crystal	space group	case	experiment	theory	result
rhombohedral SrAlInSnO$_{6}$	R3, No. 146	-	-	r²SCAN	lattice parameter a 5.312 angstrom; c 17.71 angstrom; density ρ 5.111 g/cc; mean nearest-neighbour distance 2.035 angstrom; minimum distance from In to its nearest neighbors 2.101 angstrom; d$_{max}$ from In to its first coordination shell 2.270 angstrom
rhombohedral SnHgSe$_{2}$	R3m, No. 160	-	-	r2SCAN+rVV10	lattice parameter a 4.159 angstrom; c 23.91 angstrom; density ρ 6.636 g/cc; mean nearest-neighbour distance 2.674 angstrom
Y2AlSi2	Immm	-0.5% biaxial strain in the (001) plane	Y2AlSi2 (Immm): a = 4.05, b = 5.748, c = 8.663 Å (single crystal, single-crystal X-ray diffraction, on the paper's own axes)	r²SCAN	lattice parameter a 4.057 angstrom; length of lattice vector b 5.682 angstrom; c 8.775 angstrom; density ρ 4.285 g/cc; mean nearest-neighbour distance 2.677 angstrom; minimum distance from Si to its nearest neighbors 2.394 angstrom
ZrTi5N6	P4/mmm	-	-	r²SCAN	lattice parameter a 3.051 angstrom; c 12.90 angstrom; density ρ 5.734 g/cc; mean nearest-neighbour distance 2.093 angstrom